Computed values

## Na2H16SO12 in #2, +2.25% biaxial strain in (001), no Poisson relaxation
vdW-DF-C09 results
electron band mass: 0.53 m_e

## GeH3BCl5NSi in #11, under 1 GPa pressure
r2SCAN-L results
electron band mass: 2.57 m_e

## BaHSI in #186
MS-B86bl results
electron band mass: 0.87 m_e

## tin monoxide in #31, applied [100]–[001] shear of +6.75%
rev-vdW-DF2 results
electron band mass: 0.34 m_e

## arsenic monosulfide in #15, under 3 GPa pressure
r2SCAN+D3(BJ) results
remark: doubtful
electron band mass: 0.68 m_e

## In2CaI4 in #12
EV93 results
electron band mass: 0.73 m_e

## HgNa2SiSSe3 in #8
r2SCAN results
electron band mass: 0.20 m_e

## molybdenum diselenide in #187, under 0.5 GPa pressure
rev-vdW-DF2 results
electron band mass: 0.64 m_e
measured: MoSe2 (1H monolayer, P63/mmc): electron mass = 0.8 m_e (monolayer, temperature dependence of Shubnikov-de Haas oscillation amplitude)

## hexagonal zinc sulphide, applied [1-100]–[11-20] shear of +3.6%
PBEsol+D3(BJ) results
electron band mass: 0.16 m_e
measured: unstrained ZnS (P63mc): electron mass = 0.28 m_e (experimental value quoted from Madelung's 1992 compilation)

## sulphur trioxide in #114, under 3 GPa pressure
N12 results
electron band mass: 0.86 m_e

## AlRbSe2O8 in #164, under 4 GPa pressure
PBEsol results
electron band mass: 0.49 m_e

## CsBrCl2 in P63/mmc, +3% biaxial strain in the (0001) plane, other dimensions held
r2SCAN results
electron band mass: 2.09 m_e

## CuYF6 in #166
r2SCAN results
remark: doubtful
electron band mass: 1.11 m_e

## Pb4SnS3Se2 in I4/mmm
LAK results
electron band mass: 0.20 m_e

## ordered In0.5Ga0.5S0.25Se0.75 in #6, (001) plane strained biaxially by -1.2%
vdW-DF-C09 results
electron band mass: 0.15 m_e

## NiPt2Ti3Si3 in #8
r2SCAN results
remark: doubtful
electron band mass: 2.62 m_e

## anorpiment (arsenic(III) sulfide) in #2, under 2 GPa pressure
PBEsol+D3(BJ) results
electron band mass: 0.40 m_e

## Bi2Si2O7 in #12, +1% biaxial strain in (001), no Poisson relaxation
HSE06 results
electron band mass: 0.75 m_e

## C4H8N3O4As in P1, at 0.5 GPa
LDA results
remark: doubtful
electron band mass: 4.54 m_e

## carbon diselenide in #136
HSE06+D3 results
electron band mass: 1.22 m_e

## Zn2Sb2O7 in #12, -1.2% strain applied along the [001] axis
r2SCAN results
remark: doubtful: the cell may not be fully relaxed
electron band mass: 0.29 m_e

## ordered MgS0.5Se0.25Te0.25 in #115
PBEsol+D3(BJ) results
electron band mass: 0.24 m_e

## ordered Sr5N2Se0.5S1.5 in #1
r2SCAN+D3(BJ) results
electron band mass: 0.31 m_e

## spinel ZnGa2O4 in Fd-3m, +1.5% biaxial strain in the (001) plane, other dimensions held
PBEsol results
electron band mass: 0.22 m_e

## anatase titanium dioxide, applied [001]–[100] shear of +3.38%
GFN1-xTB (tight binding) results
remark: doubtful
electron band mass: 1.12 m_e
measured: unstrained TiO2 (anatase, I41/amd): electron mass = 1 m_e (single crystal)

## Sr2AlNbO6 in Fm-3m, +1.5% biaxial strain in the (111) plane
BEEF-vdW results
remark: doubtful: the result may have an error that comes from the set-up or the analysis
electron band mass: 0.98 m_e

## Br in C2/m
HSE06+D3(BJ) results
remark: doubtful
electron band mass: 0.49 m_e

## sulfur in #63, under 1.5 GPa pressure
rev-vdW-DF2 results
remark: doubtful
electron band mass: 0.57 m_e

## HfSnPtS6 in P3m1
SCAN+rVV10 results
electron band mass: 0.53 m_e

## ordered LaTa0.5Nb0.5O4 in #3, applied [100]–[010] shear of +2.25%
HSE06 results
electron band mass: 2.56 m_e

## LuSeO3F in #2
PBEsol results
electron band mass: 1.64 m_e

## MnMg5S6 in #12
r2SCAN results
remark: doubtful
electron band mass: 0.79 m_e